{"formula": "C5H9NO6S", "sg": "No. 2", "case": "[001] axis strained uniaxially by +3%", "xc": "PBEsol+D3(BJ)", "calculated smallest direct gap [eV]": 3.236}
{"formula": "Ag12In3Bi", "sg": "No. 229", "case": "[001] axis strained uniaxially by -1.2%", "xc": "r2SCAN meta-GGA", "volume [Å³ per atom]": 19}
{"formula": "MgNi2", "sg": "Fd-3m", "xc": "EAM (force field)", "shear modulus (Hill average) [GPa]": 47.11, "Young's modulus (Hill average) [GPa]": 125.8, "elastic constant C11 [GPa]": 180.2, "elastic constant C12 [GPa]": 100.6, "elastic constant C44 [GPa]": 52.75, "Poisson's ratio (Hill average)": 0.335}
{"formula": "PuCo3", "sg": "No. 166", "xc": "rVV10", "remark": "doubtful", "magnetic moment [μB per atom]": 0.4}
{"formula": "Pb2ZrO4", "sg": "No. 139", "case": "in the Ba2ZrO4 lattice", "xc": "HSE06 hybrid DFT", "calculated band gap [eV]": 2.7}
{"formula": "SrGe2P2", "sg": "R-3m", "case": "+1.5% uniaxial strain along [0001]", "xc": "DFT-LDA", "density of states within about 0.2 eV of the Fermi level [states/eV per atom]": 0.075}
{"formula": "tungsten phosphide", "sg": "No. 109", "experiment": "WP (Pnma): band gap = 0 eV (a metal, no gap)", "xc": "rev-vdW-DF2", "calculated band gap [eV]": 0.0}
{"formula": "TiCo2PtSi4", "sg": "Pm", "xc": "r2SCAN meta-GGA", "volume [Å³ per atom]": 14}